DFT results

β-CuAlO2 / PBEsol (remark: without LO-TO splitting) / highest phonon wavenumber at q = 0 (without LO–TO splitting): 798 cm^-1 [measured: CuAlO2 (delafossite, R-3m): highest zone-centre phonon 767 cm⁻¹ (powder, Raman spectroscopy)]
CaWO3 (space group #167) / MACE-MPA-0 (machine-learned potential) (remark: without LO-TO splitting) / highest phonon wavenumber at q = 0 (without LO–TO splitting): 488 cm^-1
ordered ScTe0.5Se1.5 (space group #1), -3% biaxial strain parallel to (010) / PBEsol (remark: without LO-TO splitting) / highest phonon wavenumber at q = 0 (without LO–TO splitting): 290 cm^-1
HfSnS4 (space group #156) / HSE06+D3 (remark: without LO-TO splitting) / highest phonon wavenumber at q = 0 (without LO–TO splitting): 369 cm^-1
TiW3 (space group #123) / HSE06 (remark: without LO-TO splitting) / highest phonon wavenumber at q = 0 (without LO–TO splitting): 313 cm^-1
RaSrBr4 (space group #166), +2% biaxial strain parallel to (0001) / r2SCAN (remark: without LO-TO splitting) / highest phonon wavenumber at q = 0 (without LO–TO splitting): 123 cm^-1
KIrS2 (space group #160), [0001] axis strained uniaxially by +3% / PBEsol (remark: without LO-TO splitting) / highest phonon wavenumber at q = 0 (without LO–TO splitting): 343 cm^-1
NbW2Pd3 (space group #123) / PBEsol (remark: without LO-TO splitting) / highest phonon wavenumber at q = 0 (without LO–TO splitting): 204 cm^-1
YSH (space group #194), -1% biaxial strain parallel to (11-20) / r2SCAN (remark: without LO-TO splitting) / highest phonon wavenumber at q = 0 (without LO–TO splitting): 1221 cm^-1
ZrSiC2 (space group #156), under 2.5 GPa pressure / r2SCAN (remark: without LO-TO splitting) / highest phonon wavenumber at q = 0 (without LO–TO splitting): 797 cm^-1
Sc2SeTe2 (space group #166) / LDA (remark: without LO-TO splitting) / highest phonon wavenumber at q = 0 (without LO–TO splitting): 251 cm^-1
InAl2SbAs2 (space group #71) / PBEsol (remark: without LO-TO splitting) / highest phonon wavenumber at q = 0 (without LO–TO splitting): 249 cm^-1
SnTi2S6 (space group #12), same cell size and shape as SnTi2Se6 / rVV10 (remark: without LO-TO splitting) / highest phonon wavenumber at q = 0 (without LO–TO splitting): 348 cm^-1
CoGaSn (space group F-43m) / r2SCAN (remark: without LO-TO splitting) / highest phonon wavenumber at q = 0 (without LO–TO splitting): 209 cm^-1
SrMg2In2 (space group I4/mmm) / HISS (remark: without LO-TO splitting) / highest phonon wavenumber at q = 0 (without LO–TO splitting): 289 cm^-1
NaInRuH6 (space group #149) / r2SCAN (remark: without LO-TO splitting) / highest phonon wavenumber at q = 0 (without LO–TO splitting): 1959 cm^-1
wolframite-type InVO4 (space group P2/c), +1.5% biaxial strain in the (001) plane / r2SCAN (remark: without LO-TO splitting) / highest phonon wavenumber at q = 0 (without LO–TO splitting): 810 cm^-1 [measured: unstrained InVO4 (Cmcm): highest zone-centre phonon 918 cm⁻¹ (Raman)]
MnRh2Ga (space group #225) / HSE06 (remark: without LO-TO splitting) / highest phonon wavenumber at q = 0 (without LO–TO splitting): 247 cm^-1
Zr6In2N (space group #225) / PBEsol (remark: without LO-TO splitting) / highest phonon wavenumber at q = 0 (without LO–TO splitting): 470 cm^-1
ZnO (space group #156) / r2SCAN (remark: without LO-TO splitting) / highest phonon wavenumber at q = 0 (without LO–TO splitting): 564 cm^-1 [measured: ZnO (P63mc): highest zone-centre phonon 552 cm⁻¹ (the silent B1 mode, at 10 K, by inelastic neutron scattering, on a single crystal)]
K2Ba2BiSb (space group #115), (100) biaxial strain, ε_∥ = -2.25%, ε_⊥ = 0 / PBEsol (remark: without LO-TO splitting) / highest phonon wavenumber at q = 0 (without LO–TO splitting): 133 cm^-1
ScHfZr3 (space group #8), +2.4% biaxial strain parallel to (001) / PET-OMat-S (machine-learned potential) (remark: without LO-TO splitting) / highest phonon wavenumber at q = 0 (without LO–TO splitting): 176 cm^-1
CsRb3Sr2Ca2As4 (space group Fmm2), at 1.5 GPa / PBEsol (remark: without LO-TO splitting) / highest phonon wavenumber at q = 0 (without LO–TO splitting): 216 cm^-1
GaAl4PSb4 (space group #160), +3% biaxial strain parallel to (0001) / r2SCAN (remark: without LO-TO splitting) / highest phonon wavenumber at q = 0 (without LO–TO splitting): 416 cm^-1
pyrochlore Sc2Si2O7, under 2 GPa pressure / rigid-ion Morse (force field) (remark: without LO-TO splitting) / highest phonon wavenumber at q = 0 (without LO–TO splitting): 944 cm^-1
IrNiCu (space group I4mm), at 2.5 GPa / r2SCAN (remark: without LO-TO splitting) / highest phonon wavenumber at q = 0 (without LO–TO splitting): 269 cm^-1
Co2AlGe2 (space group #164), +2% biaxial strain parallel to (0001) / PET-OMat-S (machine-learned potential) (remark: without LO-TO splitting) / highest phonon wavenumber at q = 0 (without LO–TO splitting): 314 cm^-1
MgV2O6 (space group #12), under 16 GPa pressure / r2SCAN (remark: without LO-TO splitting) / highest phonon wavenumber at q = 0 (without LO–TO splitting): 976 cm^-1 [measured: MgV2O6 (monoclinic brannerite-type, C2/m) at ambient pressure: highest zone-centre phonon 922 cm⁻¹ (powder, 300 K, Raman)]
K2V2Br5Cl (space group #38) / PBEsol (remark: not the ground state; without LO-TO splitting) / highest phonon wavenumber at q = 0 (without LO–TO splitting): 308 cm^-1
Ti3N (space group #167) / PET-MAD-S 1.6 (machine-learned potential) (remark: without LO-TO splitting) / highest phonon wavenumber at q = 0 (without LO–TO splitting): 555 cm^-1
Pb4Hg2Se3Te3 (space group Cm) / SevenNet-l3i5 (machine-learned potential) (remark: without LO-TO splitting) / highest phonon wavenumber at q = 0 (without LO–TO splitting): 151 cm^-1
AgCdAlS3 (space group Cm) / PBEsol (remark: without LO-TO splitting) / highest phonon wavenumber at q = 0 (without LO–TO splitting): 468 cm^-1